DFT results

| compound | space group | system | method | remark | result | measured |
|---|---|---|---|---|---|---|
| Bi2WO6 | Pca21 | on the r2SCAN structure | G0W0 from r2SCAN | - | calculated smallest direct gap 3.73 eV | - |
| InPS4 | I-4 | - | rVV10 | - | a 5.667 angstrom; cell length c 9.229 angstrom | a = 5.59 Å (tetragonal) |
| aluminum arsenide (AlAs) | - | - | HSEsol | - | total (electronic + ionic) dielectric constant 10.1 | static permittivity = 10.06 (zincblende) |
| α-arsenic telluride | - | - | DFT (PBE) | - | calculated electronic band gap 0.44 eV | band gap = 1.0 eV (298 K) |
| clathrate-I Ba4Au3Ge20 | - | - | vdW-DF2 | - | enthalpy of formation -0.31 eV per atom | - |
| WOF4 | P-1 | - | r2SCAN+D3 | D3 may have made this false | calculated smallest direct gap 4.91 eV | - |
| ferroelectric tin thiohypodiphosphate | - | - | RPBE | it relaxed far from the starting structure | enthalpy of formation -0.34 eV per atom | - |
| Co2TiSi | No. 225 | - | PBE+D3 | - | enthalpy of formation -0.75 eV per atom | formation enthalpy = -245 kJ/mol (give or take 0.018, at 298 K, by direct synthesis calorimetry) |
| C14 NbMn2 | - | - | rVV10 | - | a 4.836 angstrom; cell length c 7.951 angstrom | a = 4.87, c = 7.97 Å (C14) |
| chalcopyrite silver gallium telluride | - | geometry: r2SCAN-rVV10 | r2SCAN+rVV10 with independent particles and r2SCAN+rVV10's gap | - | optical dielectric constant 10.4 | electronic permittivity = 11.86 (chalcopyrite, in the basal plane) |
| Na2Zn3(SeO3)4 | No. 15 | - | DFT-LDA | - | atomic volume 13.2 A^3/atom | volume = 14.16 Å³/atom (293 K, diffraction) |
| V2CAs MAX phase | - | - | revPBE | - | V spin moment 0.00 μ_B | - |
| tetragonal yttrium phosphate | - | - | r2SCAN meta-GGA | the highest polar mode's | zone-center TO phonon frequency 1057 1/cm | - |
| lead chlorophosphate (Pb5(PO4)3Cl) | No. 176 | - | DFT-LDA | - | enthalpy of formation -2.13 eV per atom | - |
| Li2ZnSnSe4 | Pc | - | r2SCAN meta-GGA | - | a 6.737 angstrom; lattice constant b 7.069 angstrom; cell length c 10.737 angstrom; angle between the a and c axes 128.81 degrees | a = 6.685, b = 7.03 Å (single crystal, 296 K, single-crystal X-ray diffraction, on the paper's own axes) |
| Sr4V2O4(Se2O5)(SeO3)4 | No. 43 | - | r2SCAN meta-GGA | - | calculated smallest direct gap 3.00 eV | band gap = 2.66 eV (powder, UV-vis diffuse reflectance) |
| L12 TaRh3 | - | - | BLYP | - | atomic volume 15.4 A^3/atom | volume = 14.38 Å³/atom (diffraction) |
| K2Hg3Sn2S8 | Aea2 | - | r2SCAN, corrected for spin-orbit coupling | - | calculated smallest direct gap 2.27 eV | - |
| calcium iodide (CaI2) | No. 164 | - | DFT (PBEsol) | - | calculated smallest direct gap 4.19 eV | - |
| potassium metaborate (KBO2) | No. 167 | - | r2SCAN meta-GGA | - | a 12.755 angstrom; cell length c 7.241 angstrom | a = 12.79, c = 7.33 Å |
| AuCu3-type LaPd3 | - | - | PBE0 | - | enthalpy of formation -1.01 eV per atom | - |
| zinc-blende beryllium sulfide | No. 216 | using the r²SCAN-relaxed structure | QSGW with the vertex | - | calculated electronic band gap 4.97 eV | band gap = 5.5 eV |
| Rb4Ge(P2Se6)2 | No. 29 | - | HSEsol | - | calculated electronic band gap 2.41 eV | Rb4Ge(P2Se6)2 (orthorhombic): band gap = 2.0 eV |
| CaTe2O5 | No. 14 | - | HSEsol | - | total (electronic + ionic) dielectric constant 11.9 | CaTe2O5 (phase not stated): static permittivity = 19.3 (ceramic, at 10 GHz) |